First-principles data

Calculations on InGa5As6 (No. 157) (under uniaxial strain of -3% in the [11-20] direction) with GFN1-xTB (tight binding) yield a volume of 23.8 Å³/atom.
Calculations on Ba2MgS3 (No. 164) with DFT (PBEsol) yield a volume of 26.5 Å³/atom.
With optPBE-vdW, we obtain for YInGaAlAs4 (No. 6) a volume of 27.9 Å³/atom.
With mBEEF, we obtain for CsNaS (R-3m) a volume of 34.9 Å³/atom. As measured, CsNaS (P4/nmm) has a volume of 30.43 Å³/atom (diffraction).